Compound & Symmetry & System & Method & Remark & Result & experiment \\
\hline
gamma-aluminum hydride & - & - & SevenNet-0 (machine-learned potential) & - & average volume per atom 9.8 A^3/atom & volume = 9.52 Å³/atom (293 K, diffraction) \\
ThIr$_5$ & P6/mmm, #191 & - & r²SCAN & - & electronic density of states near the Fermi level (within about 0.2 eV) 0.985 states/eV per atom & - \\
AuCdSn$_2$ & P$\bar{6}$m2, #187 & - & SevenNet-l3i5 (machine-learned potential) & - & lowest Γ-point phonon frequency excluding acoustic modes (imaginary reported as negative) 19.36 1/cm & - \\
Fe$_3$TeO$_6$ & R3, #146 & - & PBEsol & - & E$_{form}$ -1.09 eV atom⁻¹ & - \\
CdMgCl4 & - & sheet, +0.8% biaxial strain in its plane & PBE & - & ΔE vs. the undeformed cell 0.234 meV per atom; mean normal membrane stress (tension positive) 0.338 N/m & - \\
Ge$_2$SSe & - & 2D sheet, uniaxially strained by +1% along a shortest lattice vector & PBEsol & - & ionization potential 4.43 eV & - \\
Ge2Si3 & C2/m & +2% biaxial strain in the (001) plane, other dimensions held & r²SCAN & - & hole effective mass (harmonic mean over directions) 0.177 m_0; avg. in-plane stress (+ = tension) 3.952 GPa & - \\
Mn4SiO7 & P63 & - & PBE+U & - & maximum local spin moment 4.600 μ_B & - \\
baddeleyite-type titanium dioxide & - & shear strain of +4.5% between the [001] and [010] directions & PBE & - & ΔE vs. the undeformed cell 2.789 meV per atom; σ$_{shear}$ 1.953 GPa & - \\
Sn$_2$SiGeO$_8$ & Immm, #71 & - & LAK & doubtful: it includes the strain energy of another functional's geometry & total-energy difference E − E(ordered Imm2) 1.578 meV per atom & - \\
Ca$_2$Cd$_6$SiGe & P4mm, #99 & - & PBEsol & - & calculated band-gap energy 0.00 eV & - \\
Pb$_2$CoWS$_6$ & Fm$\bar{3}$m, #225 & under 8 GPa pressure & MACE-MPA-0 (machine-learned potential) & - & average volume per atom 18.8 A^3/atom & - \\
Al$_2$PAs & R3m, #160 & - & PBE & - & bulk elastic modulus 75 GPa & - \\
Bi$_2$InSbTe$_6$ & - & 2D sheet & HSE06@PBE & doubtful & ionization potential 5.35 eV & - \\
Li3Ge & Fm-3m & - & r²SCAN & - & c$_{44}$ 45.75 GPa; VRH Poisson's ratio 0.211 & - \\
InGa$_4$Sb$_5$ & R3m, #160 & ε$_{biax}$ = -2% in the (0001) plane & vdW-DF2 & - & calculated band-gap energy 0.00 eV & - \\
LaAlO$_3$ (lanthanum aluminate) & Imma, #74 & - & PBEsol & - & ρ 6.583 g/cm³; avg. NN distance r$_{NN}$ 2.010 Å; a 5.339 Å; unit cell dimension b 7.539 Å; unit-cell parameter c 5.362 Å; mean Al-site bond distance (CN = 6) 1.899 Å & LaAlO3 (rhombohedral perovskite, R-3c): density = 6.51 g/cm³ \\
trigonal AgCoInPd$_3$ & P3m1 & - & PBE & - & calculated band-gap energy 0.00 eV & - \\
SnGeTe$_2$ & P4/mmm, #123 & +3% biaxial strain in (001), no Poisson relaxation & AM05 & - & ΔE vs. the undeformed cell 21.17 meV per atom; avg. in-plane stress (+ = tension) 3.616 GPa & - \\
MoSi$_7$C$_8$ & R3m, #160 & - & PBEsol & - & electronic density of states near the Fermi level (within about 0.4 eV) 0.121 states/eV per atom & - \\
AuCuSnBi & P3m1, #156 & ε$_{biax}$ = -2% in the (11$\bar{2}$0) plane & r²SCAN & - & average volume per atom 21.9 A^3/atom & - \\
beta-magnesium arsenide & P$\bar{3}$m1, #164 & +2% biaxial strain in (10$\bar{1}$0), no Poisson relaxation & HSE06@PBE & doubtful: the k-points may have missed a band edge, or a crossing of bands & calculated band-gap energy 1.47 eV & unstrained Mg3As2 (cubic, Ia-3): band gap = 2.6 eV \\
HfZrAu$_2$Al$_2$ & P$\bar{6}$2m, #189 & - & revTPSS & doubtful: it includes the strain energy of another functional's geometry & E$_{form}$ -0.60 eV atom⁻¹ & - \\
HfZrO$_4$ (HZO) & Pmmn, #59 & +3% strain along [010], no Poisson relaxation & GW (G0W0 from PBE) & - & calculated band-gap energy 5.50 eV & - \\